Computed values

crystal & symmetry & system & method & result & measured \\
\hline
Ag$_{3}$Sm$_{2}$RbSe$_{5}$ & Cmcm & - & r2SCAN+rVV10 & formation energy from the elements -1.31 eV/atom & - \\
Cu2GaBS4 & I-4 & - & HSE & calculated minimum direct energy gap 3.08 eV & - \\
Cu4SnP10 & R3m & - & r²SCAN & mean atomic volume 18.1 A^3/atom & - \\
Ca3Zr2O7 & Cmcm & - & r²SCAN & total magnetic moment per atom 0.00 μ_B/atom & - \\
GaNi$_{2}$Gd & Pnma & - & r²SCAN & density 8.86 g/cm3; formation energy with respect to competing phases 42 meV per atom; cohesive energy E$_{c}$ 4.52 eV/atom; D(E$_{F}$) 0.59 per eV per atom & - \\
ZrCo2Si2 & I4/mmm & - & revTPSS & shear modulus μ 126 GPa; Young's modulus 315 GPa & - \\
elpasolite (AlNaK$_{2}$F$_{6}$) & - & - & r²SCAN & B$_{0}$ 54 GPa & - \\
Hg2CdZnS4 & I-42m & - & r2SCAN+rVV10 & mean atomic volume 23.7 A^3/atom & - \\
AlZnSbTe & R3m & - & HSE & calculated E$_{g}$ 2.01 eV & - \\
Ce3OsSi & Fmmm & (001) surface & r²SCAN & surface energy per unit area 1.14 J/m^2 & - \\
ZnNa$_{2}$O$_{2}$ & P2$_{1}$/c & - & HSE & calculated E$_{g}$ 3.14 eV & - \\
Sn$_{3}$Te$_{2}$S & P$\bar{3}$m1 & - & r2SCAN+rVV10 & calculated E$_{g}$ 0.00 eV & - \\
HfWTc2 & Fm-3m & (211) surface & r²SCAN & work function 3.86 eV & - \\
TiAl$_{4}$O$_{8}$ & C2/m & - & r²SCAN & shear modulus μ 104 GPa; Young's modulus 263 GPa & - \\
CoZr$_{3}$ & Cmcm & - & r²SCAN & mean atomic volume 19.9 A^3/atom & volume 19.83 Å³/atom (diffraction) \\
(110) Mg$_{5}$Ca$_{2}$Si$_{8}$O$_{22}$F$_{2}$ surface & C2/m & - & r²SCAN & ionization potential (IP) 7.60 eV & - \\
KInO2 & R-3m & (10-14) surface & r²SCAN & ionization potential (IP) 4.50 eV & - \\
(20$\bar{2}$1) GaNi$_{3}$Ta$_{2}$ surface & P6$_{3}$/mmc & - & r²SCAN & surface energy per unit area 2.52 J/m^2 & - \\
In$_{4}$CdSb$_{4}$S & R3m & - & r²SCAN & shear modulus μ 21 GPa; Young's modulus 55 GPa & - \\
(100) RuThSi$_{3}$ surface & I4mm & - & r²SCAN & work function 4.00 eV & - \\
Bi$_{2}$LuO$_{4}$Br & P4/mmm & wavelength: 589 & HSE06 with independent particles, at 589 nm & index of refraction at λ = 589 nm (HSE06, if hν is below the direct bandgap) 2.32; 589 nm birefringence with the HSE06 hybrid functional (if the photon energy is less than the direct gap) 0.075 & - \\
Li2BeSiO4 & C2221 & - & AFQMC on cohesion (with the RPA's size correction) & E$_{coh}$ (AFQMC) 5.70 eV/atom; correlation fraction of the cohesive energy (E$_{coh}$^corr/E$_{coh}$) 28 % & - \\
AlNi$_{2}$Er$_{2}$ & Immm & - & r²SCAN & formation energy from the elements -0.58 eV/atom & - \\
(211) gamma-CuI surface & - & - & r²SCAN & surface energy per unit area 0.17 J/m^2 & - \\